DFT results

[PBEsol] hcp Mg (space group P6_3/mmc, hexagonal): density = 1.795 g/cm³, mean distance to the nearest neighbour = 3.167 Å, mean distance from Mg to its 12 nearest neighbours = 3.168 Å [measured: density = 1730 kg/m³, or 1.73 g/cm³ (298 K)]
[PBEsol] B3 BeTe: density = 5.134 g/cm³, mean distance to the nearest neighbour = 2.430 Å, lattice constant a = 5.612 Å, mean distance from the Be site to its 4 nearest neighbours = 2.430 Å [measured: density = 5.09 g/cm³ (zincblende, calculated (X-ray) density), a = 5.626 Å (sphalerite, 298 K)]
[PBEsol] rhombohedral indium scandium aluminum nitride InScAl2N4 (space group R-3m, rhombohedral): density = 5.561 g/cm³, mean distance to the nearest neighbour = 2.124 Å, lattice constant a = 3.052 Å, lattice constant c = 29.95 Å, mean distance from the In site to its 6 nearest neighbours = 2.278 Å
[PBEsol] ZrTaB2 (space group P4/mmm): density = 9.443 g/cm³, mean distance to the nearest neighbour = 2.346 Å, lattice constant a = 3.318 Å, lattice constant c = 4.692 Å, mean distance from the B site to its 6 nearest neighbours = 2.346 Å
[PBEsol] half-Heusler SnPdZr: density = 8.363 g/cm³, mean distance to the nearest neighbour = 2.732 Å, lattice constant a = 6.310 Å, mean distance from the Zr site to its 4 nearest neighbours = 2.732 Å [measured: density = 8.32 g/cm³ (AgAsMg type, powder, X-ray density), a = 6.321 Å (diffraction)]
[PBEsol] cubic Rb2S: density = 2.978 g/cm³, mean distance to the nearest neighbour = 3.325 Å, lattice constant a = 7.679 Å, mean distance from the Rb site to its 4 nearest neighbours = 3.325 Å [measured: density = 2.91 g/cm³ (293 K), a = 7.65 Å]
[PBEsol] Cu3SbSe4 (space group P-43m): density = 6.547 g/cm³, mean distance to the nearest neighbour = 2.531 Å, lattice constant a = 5.422 Å, mean distance from the Sb site to its 4 nearest neighbours = 2.711 Å [measured: Cu3SbSe4 (I-42m): density = 6 g/cm³ (298 K, pycnometric)]
[PBEsol] In (space group I4/mmm), -1.2% uniaxial strain along [100]: density = 7.459 g/cm³ [measured: unstrained In (face-centred tetragonal, I4/mmm): density = 7.3 g/cm³ (293 K)]
[PBEsol] Heusler InPd2Sc: density = 9.065 g/cm³, mean distance to the nearest neighbour = 2.809 Å, lattice constant a = 6.487 Å, mean distance from the In site to its 8 nearest neighbours = 2.809 Å
[r2SCAN] orthorhombic Ru-Al compound Ru3Al (space group Immm, orthorhombic): density = 10.17 g/cm³, mean distance to the nearest neighbour = 2.515 Å, lattice constant a = 2.904 Å, lattice constant b = 4.332 Å, lattice constant c = 8.571 Å, mean distance from the Ru site to its first shell of neighbours = 2.747 Å
[PBEsol] tetragonal RuSiO4 (space group I4_1md, tetragonal): density = 5.888 g/cm³, mean distance to the nearest neighbour = 1.804 Å, lattice constant a = 6.122 Å, lattice constant c = 5.814 Å, mean distance from Si to its 6 nearest neighbours = 1.810 Å, mean distance from Ru to its 6 nearest neighbours = 1.948 Å
[PBEsol] tetragonal gallium aluminum antimonide Ga3AlSb4 (space group P-4m2, tetragonal): density = 5.222 g/cm³, mean distance to the nearest neighbour = 2.651 Å, lattice constant a = 4.339 Å, lattice constant c = 12.21 Å, mean distance from the Sb site to its 4 nearest neighbours = 2.653 Å
[PBEsol] rhombohedral Ti2CO (space group R-3m, rhombohedral): density = 5.256 g/cm³, mean distance to the nearest neighbour = 2.110 Å, lattice constant a = 3.004 Å, lattice constant c = 15.01 Å, mean distance from the O site to its 6 nearest neighbours = 2.201 Å
[r2SCAN] cubic yttrium boride YB6 (space group Pm-3m, cubic), (001) biaxial strain, ε = +1.5%: density = 3.631 g/cm³, mean distance to the nearest neighbour = 1.842 Å, shortest distance from Y to its first shell of neighbours = 3.026 Å, longest distance from Y to its first shell of neighbours = 3.046 Å, strain normal to the (001) plane = -0.182 % [measured: unstrained YB6 (Pm-3m): density = 3.72 g/cm³ (288 K)]
[PBEsol] TiIn2 (space group P4/mmm): density = 6.461 g/cm³, mean distance to the nearest neighbour = 2.867 Å, lattice constant a = 4.915 Å, lattice constant c = 2.953 Å, mean distance from the In site to its 5 nearest neighbours = 2.884 Å
[r2SCAN] cubic Li8ICl7 (space group Fm-3m, cubic): density = 2.497 g/cm³, mean distance to the nearest neighbour = 2.572 Å, lattice constant a = 10.46 Å, mean distance from Cl to its 6 nearest neighbours = 2.600 Å, mean distance from I to its 6 nearest neighbours = 2.732 Å
[PBEsol] hexagonal Sr-Ga compound SrGa2 (space group P6/mmm, hexagonal): density = 5.028 g/cm³, mean distance to the nearest neighbour = 2.792 Å, lattice constant a = 4.297 Å, lattice constant c = 4.690 Å, mean distance from the Sr site to its 12 nearest neighbours = 3.414 Å [measured: a = 4.345 Å (AlB2 type)]
[PBEsol] tetragonal Sb2GaP2As (space group I-4m2, tetragonal): density = 4.877 g/cm³, mean distance to the nearest neighbour = 2.519 Å, lattice constant a = 3.850 Å, lattice constant c = 20.68 Å, mean distance from the Sb site to its 4 nearest neighbours = 2.712 Å
[PBEsol] tetragonal sodium palladium hydride Na2PdH2 (space group I4/mmm, tetragonal): density = 3.674 g/cm³, mean distance to the nearest neighbour = 1.958 Å, lattice constant a = 3.519 Å, lattice constant c = 11.27 Å, mean distance from the Na site to its 5 nearest neighbours = 2.468 Å
[PBEsol] cubic strontium magnesium oxide Sr3MgO4 (space group Pm-3m, cubic): density = 4.702 g/cm³, mean distance to the nearest neighbour = 2.493 Å, lattice constant a = 4.987 Å, mean distance from Sr to its 6 nearest neighbours = 2.493 Å, mean distance from Mg to its 6 nearest neighbours = 2.493 Å
[PBEsol] tetragonal Al2GaN2As (space group I-4m2, tetragonal): density = 4.440 g/cm³, mean distance to the nearest neighbour = 2.030 Å, lattice constant a = 3.394 Å, lattice constant c = 14.71 Å, mean distance from the N site to its 4 nearest neighbours = 1.978 Å
[PBEsol] tetragonal Ta-Mo compound TaMo2 (space group I4/mmm, tetragonal): density = 12.88 g/cm³, mean distance to the nearest neighbour = 2.730 Å, lattice constant a = 3.170 Å, lattice constant c = 9.569 Å, mean distance from the Ta site to its 8 nearest neighbours = 2.773 Å
[PBEsol] cubic BaF2 (space group Fm-3m, cubic), -1.2% [001] uniaxial strain: density = 4.995 g/cm³, mean distance to the nearest neighbour = 2.665 Å, shortest distance from F to its first shell of neighbours = 2.665 Å, longest distance from F to its first shell of neighbours = 2.665 Å, mean transverse strain = 0.384 % [measured: unstrained BaF2 (Fm-3m): density = 4.9 g/cm³ (single crystal, Ce-activated)]
[PBEsol] tetragonal titanium zirconium carbide Ti2ZrC3 (space group I4/mmm, tetragonal): density = 5.634 g/cm³, mean distance to the nearest neighbour = 2.137 Å, lattice constant a = 3.148 Å, lattice constant c = 13.26 Å, mean distance from the Zr site to its 6 nearest neighbours = 2.245 Å
[PBEsol] CsAu (space group Pm-3m), -1.2% uniaxial strain along [001]: density = 7.592 g/cm³, mean distance to the nearest neighbour = 3.606 Å, shortest distance from Au to its first shell of neighbours = 3.606 Å, longest distance from Au to its first shell of neighbours = 3.606 Å, mean transverse strain = 0.406 % [measured: unstrained CsAu (CsCl type, Pm-3m): density = 7.065 g/cm³]
[PBEsol] hexagonal Mo2CSi (space group P-6m2, hexagonal): density = 7.843 g/cm³, mean distance to the nearest neighbour = 2.280 Å, lattice constant a = 2.954 Å, lattice constant c = 6.499 Å, mean distance from the Mo site to its 3 nearest neighbours = 2.198 Å
[PBEsol] tetragonal cadmium scandium selenide CdSc2Se4 (space group I-4, tetragonal): density = 4.293 g/cm³, mean distance to the nearest neighbour = 2.571 Å, lattice constant a = 5.848 Å, lattice constant c = 11.72 Å, mean distance from the Sc site to its 4 nearest neighbours = 2.558 Å
[PBEsol] cubic Ag (space group Fm-3m, cubic): density = 10.75 g/cm³, mean distance to the nearest neighbour = 2.867 Å, lattice constant a = 4.054 Å, mean distance from the Ag site to its 12 nearest neighbours = 2.867 Å [measured: density = 10.5 g/cm³ (bulk), a = 4.078 Å (fcc, 293 K)]
[PBEsol] Ti2InGe (space group P63/mmc): density = 6.240 g/cm³, mean distance to the nearest neighbour = 2.601 Å, lattice constant a = 3.456 Å, lattice constant c = 14.57 Å, mean distance from the Ge site to its 6 nearest neighbours = 2.490 Å
[PBEsol] A15 V3Ir (space group Pm-3n): density = 10.83 g/cm³, mean distance to the nearest neighbour = 2.434 Å, lattice constant a = 4.729 Å, mean distance from the Ir site to its 12 nearest neighbours = 2.644 Å [measured: a = 4.788 Å (experimental value quoted from ICSD 104591)]
[r2SCAN] orthorhombic Nb-Al compound Nb3Al (space group Immm, orthorhombic): density = 7.196 g/cm³, mean distance to the nearest neighbour = 2.787 Å, lattice constant a = 3.526 Å, lattice constant b = 4.549 Å, lattice constant c = 8.797 Å, mean distance from the Nb site to its first shell of neighbours = 2.988 Å [measured: Nb3Al (Pm-3n): density = 7.29 g/cm³]
[r2SCAN] cubic gold iodide AuI (space group F-43m, cubic): density = 7.998 g/cm³ [measured: AuI (P42/ncm): density = 8.25 g/cm³ (293 K, pycnometry)]